First-principles data

crystal; space group; experiment; functional; V/N [Å³ per atom]
B1 magnesium sulfide; -; volume 17.61 Å³/atom (diffraction); PBE; 17.8
Ga3PAsSb; P3m1; -; PET-OMAD-S (machine-learned potential); 23.6
monoclinic HfSn3O8; C2/m, monoclinic; -; PBEsol; 12.2
4H-germanium; -; Ge (Fd-3m): volume 22.63 Å³/atom (298 K, diffraction); r2SCAN+D3(BJ); 22.6